First-principles data

Within PBEsol, tetragonal Nb2AuCuSi4 (P-4m2) is found to have a ΔH_f of -0.46 eV/atom. Within r2SCAN+rVV10, trigonal GeScGa3Te7 (P3m1) is found to have a ΔH_f of -0.43 eV/atom. Within LDA, hexagonal Hf3Zr5N8 (P-6m2) (-0.75% [0001] uniaxial strain) is found to have a cell volume per atom of 11.4 Å³/atom. Within PET-OMat-S (machine-learned potential), Mg2AuGe (F-43m) is found to have a cell volume per atom of 18.9 Å³/atom. Within WC, trigonal GaAlSbBi (P3m1) (remark: without LO-TO splitting) is found to have a top zone-centre optical mode of 311 1/cm. Within PBEsol, monoclinic CuCo6Ni (Pm) is found to have a cell volume per atom of 10.5 Å³/atom. Within PBEsol, orthorhombic In2Ga2AlAs5 (F222) (ordered Imm2 structure with 0% unlike-atom pairs) is found to have a ρ of 5.146 g/cm3 and an average nearest-neighbor distance of 2.513 Å. Ga4N3Sb (P3m1) was studied in r2SCAN, where its average DOS within approximately ±0.2 eV of the Fermi level equals 0.121 states/eV per atom. Within r2SCAN, orthorhombic HgZnSSe (Pmm2) is found to have a ΔH_f of -0.56 eV/atom. Within PBE, Au5Sn (R32) is found to have a cell volume per atom of 18.9 Å³/atom. When it is measured, the volume is 17.88 Å³/atom (diffraction). Within revPBE+D3(BJ), orthorhombic MgCd3S2Se2 (Amm2) ((010) in-plane biaxial strain of -1.2%) is found to have an effective mass of electrons of 0.14 mₑ. rhombohedral In3Al2P5 (R3m) (uniaxially strained by +2.4% along [0001], zero transverse strain) was studied in PBEsol, where its average nearest-neighbor distance equals 2.466 Å, its shortest Al nearest-neighbour distance equals 2.388 Å and its longest Al bond length in the first coordination shell equals 2.450 Å. orthorhombic sodium germanate (Cmc21) ((001) in-plane biaxial strain of +2.25%) was studied in PBE, where its calculated minimum direct band gap equals 3.027 eV. Within PBEsol, cubic GdFe2 (F-43m) is found to have a unit-cell parameter a of 7.126 Å, a ρ of 9.872 g/cm3 and an average nearest-neighbor distance of 2.662 Å. WMoN2 (Pmm2) (+1.5% shear strain between [001] and [100]) was studied in MACE-MPA-0 (machine-learned potential), where its strain energy E_s equals 1.240 meV per atom and its shear stress equals 2.674 GPa. tetragonal HgZnSiSe2S2 (P-4) (biaxially strained by +3% in the (110) plane, cell otherwise fixed) was studied in PBEsol, where its directionally averaged hole effective mass (harmonic mean) equals 0.631 mₑ, its strain energy E_s equals 10.76 meV per atom and its mean in-plane stress (negative in compression) equals 2.561 GPa. Within PBE+U, rhombohedral Ba2EuSm4O9 (R3) is found to have a unit-cell parameter a of 6.187 Å and a cell length c of 26.19 Å. Within optB86b-vdW, tetragonal YScBN3 (I4mm) (remark: doubtful: it includes the strain energy of another functional's geometry) is found to have a ΔH_f of -0.87 eV/atom. W2Co3Ni3 (Pmmm) was studied in PET-OMat-S (machine-learned potential), where its cell volume per atom equals 11.8 Å³/atom. pyrargyrite (silver thioantimonite) (biaxially strained by +2.4% in the (0001) plane, cell otherwise fixed) was studied in PET-OMat-S+D3(BJ) (machine-learned potential), where its strain energy E_s equals 5.726 meV per atom and its mean in-plane stress (negative in compression) equals 1.678 GPa. orthorhombic Ga2AsCl (Pmn21) was studied in PBEsol, where its longest Cl bond length in the first coordination shell equals 2.565 Å. paraelectric LiNbO3 (R-3c) was studied in PBEsol (remark: doubtful: it includes the strain energy of another functional's geometry), where its ΔH_f equals -2.53 eV/atom. Experimentally, LiNbO3 (hexagonal, R3c) has a formation enthalpy of -1365.2 kJ/mol (298 K). A sheet of BiSnSbS4 was studied in HSEsol, where its calculated energy gap equals 1.02 eV. Within MACE-MPA-0 (machine-learned potential), cubic Ba2ZnSeO6 (Fm-3m) (at the lattice parameters of Ba2ZnTeO6) (remark: without LO-TO splitting) is found to have a top zone-centre optical mode of 516 1/cm.